Simulation summary

- Al5InSb6 (space group No. 157), +2% biaxial strain in the (0001) plane: DFT-PBE mean atomic volume 32.3 Å³ per atom
- Ge2CO6 (space group No. 21): MACE-MPA-0+D3(BJ) (machine-learned potential) mean atomic volume 13.2 Å³ per atom
- PtCu3Sn4 (space group No. 10), +2% biaxial strain in the (010) plane: DFT-PBE mean atomic volume 20.1 Å³ per atom
- Ba2ZnWO6 (space group Fm-3m), -1.2% uniaxial strain along [110]: DFT-PBEsol mean atomic volume 13.2 Å³ per atom; vs experimental value: unstrained Ba2ZnWO6 (Fm-3m): volume = 13.37 Å³/atom (diffraction)
- Mg4SeTe3 (space group P3m1): DFT-PBEsol mean atomic volume 31.5 Å³ per atom
- CdIn2GeO6 (space group No. 187), at 5 GPa: DFT-PBEsol mean atomic volume 12.5 Å³ per atom
- CdCoO2 (space group R3m): DFT-PBE (remark: not the ground state) mean atomic volume 14.2 Å³ per atom
- Zn3STe2 (space group No. 21), +2.4% biaxial strain in the (001) plane: MACE-MPA-0 (machine-learned potential) mean atomic volume 26.9 Å³ per atom
- BaAgAs (space group No. 194), +1.5% uniaxial strain along [0001]: TPSS mean atomic volume 28.0 Å³ per atom; vs experimental value: unstrained BaAgAs (P63/mmc): volume = 27.32 Å³/atom (diffraction)
- alpha-SnO: rVV10 mean atomic volume 18.7 Å³ per atom; vs experimental value: volume = 17.46 Å³/atom (diffraction)
- Zn2AsI (space group No. 187): revPBE mean atomic volume 24.2 Å³ per atom
- Ir2Ni6GeSi3 (space group Pm): DFT-PBEsol mean atomic volume 11.6 Å³ per atom
- TaNb2 (space group No. 69), -0.8% biaxial strain in the (001) plane: PET-MAD-S 1.6 (machine-learned potential) mean atomic volume 18.2 Å³ per atom
- TaSi2C3 (space group No. 156), +1% biaxial strain in the (0001) plane: PET-OMat-S (machine-learned potential) mean atomic volume 11.9 Å³ per atom
- MnCoV4O12 (space group No. 5): PBE+U mean atomic volume 14.5 Å³ per atom
- BiScO3 (space group No. 99), at 16 GPa: DFT (LDA) mean atomic volume 12.1 Å³ per atom; vs experimental value: BiScO3 (C2) at ambient pressure: volume = 13.73 Å³/atom (diffraction)
- rhombohedral Bi (space group No. 166): DFT-r2SCAN mean atomic volume 36.7 Å³ per atom; vs experimental value: volume = 35.07 Å³/atom (78 K, diffraction)
- orthorhombic PbCl2, -1.6% uniaxial strain along [100]: DFT-r2SCAN mean atomic volume 26.5 Å³ per atom; vs experimental value: unstrained PbCl2 (Pnma): volume = 25.91 Å³/atom (diffraction)
- Hf3TiO8 (space group Pmm2): SevenNet-0 (machine-learned potential) mean atomic volume 12.2 Å³ per atom
- TiSn3S5Se3 (space group No. 156), +1.2% uniaxial strain along [1-100]: PET-OMAD-S+D3(BJ) (machine-learned potential) mean atomic volume 21.3 Å³ per atom
- GeTe (space group No. 194): rev-vdW-DF2 mean atomic volume 28.6 Å³ per atom; vs experimental value: GeTe (Fm-3m): volume = 27.16 Å³/atom (diffraction)
- AuMg4As3 (space group No. 187): DFT-PBEsol mean atomic volume 21.5 Å³ per atom
- PbBrI (space group P3m1), +0.8% biaxial strain in the (0001) plane: DFT (LDA) mean atomic volume 34.9 Å³ per atom
- In3Al5As8 (space group No. 156): DFT-r2SCAN mean atomic volume 24.9 Å³ per atom